MgCr2S4 (Fd-3m), at 5 GPa by GGA-PBE => unit cell dimension a 10.02 angstrom, mass per unit volume 3.392 g/cm3, mean NN distance 2.385 angstrom [lab value: MgCr2S4 (Fd-3m) at ambient pressure: a = 10.143 Å (powder)]
Ba<sub>3</sub>S<sub>4</sub>Te<sub>3</sub>Zr<sub>2</sub> (I4mm), at 2 GPa by GGA-PBE => unit cell dimension a 5.057 angstrom, c-axis length 28.89 angstrom, mass per unit volume 4.968 g/cm3, mean NN distance 2.756 angstrom, minimum first-shell distance around Zr 2.342 angstrom, maximum first-shell bond length around zirconium 2.723 angstrom
In2SbAs (I-42d) by GGA-PBEsol => unit cell dimension a 6.311 angstrom, c-axis length 12.57 angstrom, mass per unit volume 5.654 g/cm3, mean NN distance 2.691 angstrom, minimum nearest-neighbour distance for In 2.650 angstrom
niobium antimonide NbSb<sub>2</sub> (C2/m) by r²SCAN => unit cell dimension a 10.29 angstrom, lattice constant b 3.675 angstrom, c-axis length 8.397 angstrom, mass per unit volume 8.138 g/cm3, mean NN distance 2.864 angstrom, β (conventional cell) 120.1 deg [lab value: a = 10.237, b = 3.631, c = 8.331 Å (polycrystal, 295 K, X-ray diffraction, on the paper's own axes), density 8.22 g/cm³ (monoclinic)]
β-SnSe (Cmcm), -1.5% biaxial strain in the (010) plane by rev-vdW-DF2 => unit cell dimension a 4.197 angstrom, lattice constant b 11.83 angstrom, c-axis length 4.215 angstrom, mass per unit volume 6.274 g/cm3, mean NN distance 2.755 angstrom, minimum first-shell distance around Sn 2.755 angstrom [lab value: unstrained SnSe (orthorhombic, Pnma): density 6.18 g/cm³]
scandium manganese cobalt telluride Sc<sub>12</sub>MnCoTe<sub>4</sub> (P-62m), at 8 GPa by GGA-PBEsol => unit cell dimension a 7.431 angstrom, c-axis length 7.236 angstrom, mass per unit volume 5.585 g/cm3, mean NN distance 2.731 angstrom, minimum first-shell distance around Co 2.524 angstrom, maximum first-shell bond length around cobalt 2.524 angstrom
ordered W<sub>0.5</sub>Mo<sub>0.5</sub>O<sub>3</sub> (P4/n), -1.2% biaxial strain in the (001) plane by GGA-PBEsol => unit cell dimension a 5.126 angstrom, c-axis length 8.030 angstrom, mass per unit volume 5.916 g/cm3, mean NN distance 1.802 angstrom, minimum first-shell distance around O 1.710 angstrom, maximum first-shell bond length around oxygen 1.894 angstrom
RuCo3Si8 (C2/m) by GGA-PBEsol => unit cell dimension a 12.62 angstrom, lattice constant b 3.778 angstrom, c-axis length 6.646 angstrom, mass per unit volume 5.324 g/cm3, mean NN distance 2.306 angstrom, β (conventional cell) 98.33 deg
Lu (P6<sub>3</sub>/mmc) by GGA-PBEsol => unit cell dimension a 3.449 angstrom, c-axis length 5.358 angstrom, mass per unit volume 10.53 g/cm3, mean NN distance 3.338 angstrom [lab value: a = 3.5, c = 5.5 Å (293 K), density 9800 kg/m³ (hcp)]
TbHf3FeZn11 (P4mm) by GGA-PBE => unit cell dimension a 4.090 angstrom, c-axis length 16.27 angstrom
Ga<sub>2</sub>In<sub>2</sub>SeTe<sub>3</sub> (Fmm2), -3% biaxial strain in the (100) plane by r²SCAN => unit cell dimension a 7.142 angstrom, lattice constant b 11.40 angstrom, c-axis length 11.28 angstrom, mass per unit volume 6.006 g/cm3, mean NN distance 2.869 angstrom, minimum first-shell distance around In 2.621 angstrom
barium calcium titanium oxide Ba<sub>2</sub>CaTi<sub>3</sub>O<sub>9</sub> (Cmmm) by GGA-PBEsol => unit cell dimension a 5.566 angstrom, lattice constant b 16.63 angstrom, c-axis length 3.927 angstrom, mass per unit volume 5.502 g/cm3, mean NN distance 2.114 angstrom, minimum first-shell distance around Ti 1.941 angstrom
lead hafnium titanium oxide Pb<sub>2</sub>HfTiO<sub>6</sub> (P4/mmm), at 5 GPa by GGA-PBEsol => unit cell dimension a 4.005 angstrom, c-axis length 7.924 angstrom, mass per unit volume 9.625 g/cm3, mean NN distance 2.120 angstrom, minimum first-shell distance around Pb 2.751 angstrom, maximum first-shell bond length around lead 2.884 angstrom
B1 AsSc by r²SCAN => unit cell dimension a 5.481 angstrom, mass per unit volume 4.836 g/cm3, mean NN distance 2.740 angstrom [lab value: a = 5.49 Å (rock-salt)]
ordered In<sub>0.2</sub>Sc<sub>0.8</sub>N (I4/m) by GGA-PBEsol => unit cell dimension a 7.130 angstrom, c-axis length 4.496 angstrom, mass per unit volume 5.299 g/cm3, mean NN distance 2.188 angstrom
CaClF (P6<sub>3</sub>/mmc) by GGA-PBE => unit cell dimension a 3.926 angstrom, c-axis length 8.414 angstrom, mass per unit volume 2.795 g/cm3, mean NN distance 2.542 angstrom, minimum first-shell distance around Cl 3.092 angstrom, maximum first-shell bond length around chlorine 3.092 angstrom
magnesium lanthanum sulfide MgLa<sub>2</sub>S<sub>4</sub> (Fd-3m), at 4.5 GPa by GGA-PBEsol => unit cell dimension a 11.27 angstrom, mass per unit volume 3.992 g/cm3, mean NN distance 2.553 angstrom, minimum first-shell distance around La 2.812 angstrom, maximum first-shell bond length around lanthanum 2.812 angstrom, volume change -6.539 %
gallium scandium oxide GaScO<sub>3</sub> (Cm) by GGA-PBEsol => unit cell dimension a 11.78 angstrom, lattice constant b 3.090 angstrom, c-axis length 6.418 angstrom, mass per unit volume 4.829 g/cm3, mean NN distance 1.944 angstrom, β (conventional cell) 106.7 deg
Ag-In compound AgIn (P-6m2), +3% biaxial strain in the (0001) plane by GGA-PBEsol => unit cell dimension a 3.260 angstrom, c-axis length 4.469 angstrom, mass per unit volume 8.992 g/cm3, mean NN distance 2.921 angstrom, minimum first-shell distance around In 2.921 angstrom, maximum first-shell bond length around indium 3.260 angstrom
zirconium titanium vanadium nitride Zr<sub>2</sub>Ti<sub>2</sub>VN<sub>5</sub> (R-3m), -1.6% biaxial strain in the (0001) plane by GGA-PBEsol => unit cell dimension a 3.013 angstrom, c-axis length 37.93 angstrom, mass per unit volume 6.669 g/cm3, mean NN distance 2.132 angstrom, minimum first-shell distance around V 2.081 angstrom, maximum first-shell bond length around vanadium 2.081 angstrom
WMo2N3 (C2/m) by GGA-PBEsol => unit cell dimension a 14.73 angstrom, lattice constant b 2.828 angstrom, c-axis length 5.680 angstrom, mass per unit volume 11.73 g/cm3, mean NN distance 2.157 angstrom, β (conventional cell) 90.02 deg
WSeTe, sheet by GGA-PBEsol => unit cell dimension a 3.380 angstrom, lattice constant b 5.829 angstrom, mean NN distance 2.584 angstrom, vertical height h between the lowest and highest atoms 3.769 angstrom
C<sub>2</sub>HfN<sub>3</sub>Nb<sub>2</sub>Zr<sub>2</sub> (Imm2) by GGA-PBEsol => unit cell dimension a 3.192 angstrom, lattice constant b 4.503 angstrom, c-axis length 15.97 angstrom, mass per unit volume 8.866 g/cm3, mean NN distance 2.227 angstrom, minimum first-shell distance around C 2.180 angstrom
CHfN<sub>2</sub>Ti<sub>2</sub> (I4/mmm), -4.5% uniaxial strain along [001] by r²SCAN => unit cell dimension a 3.151 angstrom, c-axis length 12.41 angstrom, mass per unit volume 8.470 g/cm3, mean NN distance 2.026 angstrom, minimum first-shell distance around Ti 1.985 angstrom, maximum first-shell bond length around titanium 2.229 angstrom
calcium nickel aluminum oxide Ca<sub>2</sub>NiAlO<sub>5</sub> (Ima2) by PBE+U => unit cell dimension a 14.48 angstrom, lattice constant b 5.687 angstrom, c-axis length 5.230 angstrom
ordered In<sub>0.5</sub>Al<sub>0.5</sub>Sb (P3m1), P3m1 order with 33% unlike pairs by GGA-PBEsol => unit cell dimension a 4.486 angstrom, c-axis length 21.96 angstrom, mass per unit volume 5.017 g/cm3, mean NN distance 2.714 angstrom
Gd8O8S3Te (P4/mmm) by PBE+U => unit cell dimension a 3.876 angstrom, c-axis length 24.61 angstrom
ordered PbSi<sub>0.5</sub>Ge<sub>1.5</sub> (Cm), +2.4% uniaxial strain along [001] by GGA-PBEsol => unit cell dimension a 14.17 angstrom, lattice constant b 4.228 angstrom, c-axis length 6.224 angstrom, mass per unit volume 6.541 g/cm3, mean NN distance 2.531 angstrom, minimum first-shell distance around Ge 2.415 angstrom
In4PAs2Sb (R3m), -2.25% biaxial strain in the (0001) plane by GGA-PBE => unit cell dimension a 4.313 angstrom, c-axis length 43.93 angstrom, mass per unit volume 5.363 g/cm3, mean NN distance 2.644 angstrom, minimum first-shell distance around P 2.570 angstrom, maximum first-shell bond length around phosphorus 2.618 angstrom
AgAsO<sub>2</sub> (C2), +1% uniaxial strain along [001] by GGA-PBEsol => unit cell dimension a 9.264 angstrom, lattice constant b 4.440 angstrom, c-axis length 6.763 angstrom, mass per unit volume 5.477 g/cm3, mean NN distance 1.898 angstrom, minimum first-shell distance around Ag 2.292 angstrom
AgBrInP (I2<sub>1</sub>2<sub>1</sub>2<sub>1</sub>) by GGA-PBEsol => unit cell dimension a 6.060 angstrom, lattice constant b 6.268 angstrom, c-axis length 11.63 angstrom, mass per unit volume 5.015 g/cm3, mean NN distance 2.511 angstrom, minimum first-shell distance around P 2.391 angstrom
SnGe5Si10 (P1), -3.6% uniaxial strain along [010] by GGA-PBEsol => unit cell dimension a 6.895 angstrom, lattice constant b 7.603 angstrom, c-axis length 7.874 angstrom, mass per unit volume 3.726 g/cm3, mean NN distance 2.358 angstrom, minimum first-shell distance around Sn 2.501 angstrom